DFT results

Q: What does DFT (r2SCAN) give for Y4CdSi3O13 (space group P63)?
A: The total magnetic moment per atom is 0.00 μ_B/atom.

Task: estimate the DFT-PBE result for rhombohedral Sr$_{2}$BN$_{2}$Cl (space group R$\bar{3}$m, rhombohedral).
Answer: total magnetic moment per atom 0.00 μ_B/atom

Task: estimate the r²SCAN+rVV10 result for tetragonal Cs$_{3}$Na$_{2}$Cl$_{5}$ (space group P$\bar{4}$m2, tetragonal).
Answer: average volume per atom 31.9 A^3/atom

Task: estimate the hybrid DFT (HSE06) result for monoclinic trilithium tantalate (space group P2/c, monoclinic).
Answer: theoretical min. direct gap 6.15 eV
Measurements on Li3TaO4 (alloy, Fm-3m) find a smallest direct gap of 4.95 eV (diffuse reflectance).

Q: What does DFT (r2SCAN) give for rhombohedral Ba$_{2}$CrNbO$_{6}$ (space group R$\bar{3}$m, rhombohedral)?
A: The crystallographic density D$_{x}$ is 6.21 g cm⁻³, the energy relative to competing phases is 48 meV/atom and the cohesive energy E$_{c}$ is 6.11 eV per atom.

Task: estimate the DFT-PBE result for Os6ZnB3 (space group P-6m2, #187).
Answer: total magnetic moment per atom 0.00 μ_B/atom

Task: estimate the r²SCAN+U result for monoclinic Cr$_{2}$OCl$_{2}$ (space group C2/m, monoclinic).
Answer: average volume per atom 19.1 A^3/atom

Q: What does hybrid DFT (HSE06) give for orthorhombic AgPbSeF (space group Cmme, orthorhombic)?
A: The theoretical bandgap energy is 1.75 eV.

Q: What does DFT (r2SCAN) give for tetragonal Ru$_{2}$TaSb (space group I4/mmm, tetragonal)?
A: The crystallographic density D$_{x}$ is 13.12 g cm⁻³, the energy relative to competing phases is 154 meV/atom, the cohesive energy E$_{c}$ is 5.99 eV per atom and the total density of states (TDOS) at E$_{F}$ is 0.29 per eV per atom.

Q: What does DFT (r2SCAN) give for cubic Li$_{8}$Sr (space group Fm$\bar{3}$m, cubic)?
A: The total magnetic moment per atom is 0.00 μ_B/atom.

Q: What does DFT (r2SCAN) give for orthorhombic Fe$_{3}$Ni$_{3}$H$_{2}$ (space group Cmmm, orthorhombic)?
A: The average volume per atom is 8.9 A^3/atom.

Task: estimate the a learned potential (on structures that it relaxed and DFT didn't) result for triclinic LiMn$_{2}$AsO$_{6}$ (space group P1, triclinic) (ion: Li, by: vacancy, directions: 1).
Answer: Li vacancy migration barrier along the lowest-energy path (machine-learning potential) 0.23 eV

Q: What does r²SCAN with independent particles and HSE06's gap, at 150 nm give for cubic K2LiAlF6 (space group Fm-3m) (gap: HSE06, wavelength: 150, thickness: 500)?
A: The refractive index at 150 nm (for photon energies below the direct gap) is 1.51 and the double refraction at 150 nm (if that is longer than the direct-gap wavelength) is 0.000.

Task: estimate the DFT (r2SCAN) result for monoclinic KCrBr$_{3}$ (space group C2/c, monoclinic).
Answer: heat of formation -1.40 eV per atom

Q: What does DFT (r2SCAN) give for tetragonal SrZnBiF (space group P4/nmm, tetragonal)?
A: The heat of formation is -1.86 eV per atom.

Task: estimate the DFT-PBE result for B2 TbZn (remark: 4f moments left out).
Answer: total magnetic moment per atom 0.00 μ_B/atom
When it is measured, the saturation moment per atom is 4.18 μB (CsCl type).

Task: estimate the r²SCAN+U result for trigonal NiAs$_{2}$O$_{6}$ (space group P$\bar{3}$1m, trigonal).
Answer: heat of formation -1.42 eV per atom

Q: What does DFT (r2SCAN) give for rhombohedral Cu$_{3}$ScS$_{3}$ (space group R$\bar{3}$, rhombohedral)?
A: The average volume per atom is 16.2 A^3/atom.

Q: What does r²SCAN+rVV10 give for Tl2PbSb2Te5 (space group R3m)?
A: The crystallographic density D$_{x}$ is 7.37 g cm⁻³, the energy relative to competing phases is 13 meV/atom and the cohesive energy E$_{c}$ is 2.87 eV per atom.

Task: estimate the DFT (r2SCAN) result for CuMnO3 (space group R3c).
Answer: crystallographic density D$_{x}$ 5.85 g cm⁻³, energy relative to competing phases 97 meV/atom, cohesive energy E$_{c}$ 4.55 eV per atom and total density of states (TDOS) at E$_{F}$ 0.36 per eV per atom

Task: estimate the hybrid DFT (HSE06) result for MgO2 (space group Pa-3).
Answer: theoretical min. direct gap 6.69 eV, crystallographic density D$_{x}$ 3.31 g cm⁻³ and energy relative to competing phases 143 meV/atom
Experimentally, MgO2 (Pa-3) has a density of 3.3 g/cm³. Experimentally, MgO2 (Pa-3) has an optical gap of 4.41 eV (nanostructure, UV-Vis absorption).

Task: estimate the r²SCAN+rVV10 result for rhombohedral GdBrCl (space group R3m, rhombohedral).
Answer: theoretical monolayer E$_{g}$,dir − E$_{g}$ 0.78 eV, depth of the highest occupied state below the vacuum level in an isolated layer 4.52 eV, vacuum level difference across the freestanding monolayer 0.09 eV, theoretical band gap increase from bulk to freestanding monolayer 0.30 eV and total magnetic moment per area of an isolated single layer 64.1 μB per nm²

Task: estimate the DFT (r2SCAN) result for tetragonal UPt$_{2}$Si$_{2}$ (space group P4/nmm, tetragonal).
Answer: total magnetic moment per atom 0.00 μ_B/atom

Task: estimate the hybrid DFT (HSE06) result for tetragonal LiSrGaAs$_{2}$ (space group I$\bar{4}$m2, tetragonal).
Answer: theoretical min. direct gap 0.96 eV